Simulation summary

crystal  space group  case  experiment  method  remark  result
niobium monohydride (NbH)  -  (001) thin film, approximately 8 Å thick, with Br on the outermost H sites  -  PBEsol  -  work function 3.81 eV
In2Al2AsSb3  Pm  -  -  PBE0  -  theoretical widest gap near the Fermi level 1.698 eV; theoretical gap between filled and empty levels 1.698 eV
GeSb2SeTe3  #160  -  -  rev-vdW-DF2  doubtful: the gap is so narrow that the bands may be inverted  mean electron mass 0.13 electron masses
Pt2Si3  #194  (0001) face, film 12.1 angstroms in thickness  -  PBE  -  mean distance to the nearest neighbour 2.448 Å; distance between the film's outermost nuclei 10.10 Å; shortest distance between two atoms 2.366 Å
Pt3NaB  #191  Ga_Pt center, substituted fraction x = 1/18  -  PET-OMat-S (machine-learned potential)  -  substitution energy 0.10 eV
chalcopyrite ZnSnP2  I-42d  -  -  LDA  -  volume 21.8 Å³ per atom
Ge3N4  I-43d  C substituting for N, 1 in 16  -  PBEsol  -  lattice constant a 6.837 Å; mean distance from the doped site to its 3 nearest neighbours 1.902 Å; change in volume per atom 1.044 %
TaSnSe4  P2/m  sheet, 2 layers  -  r2SCAN+rVV10  -  cleavage energy 0.33 J/m²
AlBiSc2O6  #146  V_Bi⁰ center, 40-atom supercell  -  PBE  -  mean outward shift of the defect site's first shell of neighbours 0.021 Å; largest shift of a host atom 0.349 Å
indium metal (In)  -  (0001) thin film, approximately 14 Å thick, with Ge on the outermost In sites  -  PBE  -  work function 4.34 eV
cubic diamond (carbon)  -  -  volume = 5.67 Å³/atom (diffraction)  PBEsol  -  volume 5.6 Å³ per atom
Pd5Ti3  #123  Sc_Ti center (next to 10 Pd and 4 Ti), substituted fraction x = 1/12  -  AM05  doubtful: it includes the strain energy of another functional's geometry  substitution energy -0.32 eV
1T-stannic selenide  #164  2D form, 2 layers thick  -  PBEsol+D3(BJ)+SOC  -  ionization potential 5.92 eV
bismuth antimonide (BiSb)  #160  (11-20) face, film 6.7 angstroms in thickness  -  LAK  -  ionization potential 4.66 eV
ordered SnS1.5Se0.5  #44  -  -  HSEsol  -  theoretical widest gap near the Fermi level 1.453 eV; theoretical gap between filled and empty levels 1.453 eV
alpha-quartz GeO2  P3121  (0001) surface, 5.7 Å film  -  MACE-MPA-0 (machine-learned potential)  -  surface energy 1.52 J/m²
InLa6Mg  #1  -  -  PBE  -  density of states within about 0.4 eV of the Fermi level 1.353 states/eV per atom
Zn5MgO6  #157  -  -  PBEsol  -  lattice constant a 5.616 Å; lattice constant c 5.209 Å; density 5.219 g/cm³; mean distance to the nearest neighbour 1.972 Å; mean distance from Zn to its 4 nearest neighbours 1.976 Å
zinc-blende indium monophosphide  #216  (110) face, film 8.4 angstroms in thickness  surface energy = 0.86 J/m² ((110) face, fracture surface energy)  PET-OMat-S (machine-learned potential)  -  surface energy 0.57 J/m²
Pd3PtZr4Ge4  #6  -  -  PBE  -  density of states within about 0.4 eV of the Fermi level 0.325 states/eV per atom
Ga3SeS2  #12  2D form, 2 layers thick  -  vdW-DF-cx  -  ionization potential 5.69 eV
Mo2WC3  #187  H_i⁰ center, 24-atom supercell  -  PBEsol  -  density of states within about 0.4 eV of the Fermi level 0.167 states/eV per atom
Ga3AlP4  Pmm2  neutral Ga interstitial, 32-atom cell  -  PBEsol  -  theoretical widest gap near the Fermi level 1.036 eV; theoretical gap between filled and empty levels 0.000 eV
B2PN  #8  -  -  PBE  -  energy of formation -0.39 eV per atom